1. ordered CuGa$_{0.5}$Al$_{0.5}$O$_{2}$ in P$\bar{3}$m1, +2% uniaxial strain along [0001]: PET-MAD-S 1.6+D3(BJ) (machine-learned potential) average volume per atom 10.4 Å^3/atom
2. fluorite-type nickel disilicide, +1.2% biaxial strain in the (001) plane: DFT (LDA) average volume per atom 12.9 Å^3/atom; vs measured: unstrained NiSi2 (Fm-3m): volume = 13.17 Å³/atom (diffraction)
3. thorium titanate in C2/c: SevenNet-0 (machine-learned potential) average volume per atom 12.4 Å^3/atom; vs measured: volume = 12.11 Å³/atom (diffraction)
4. As2 Mg1 O7 Zn1 in C2: PBE+D3 (remark: doubtful: the cell isn't fully relaxed) average volume per atom 12.2 Å^3/atom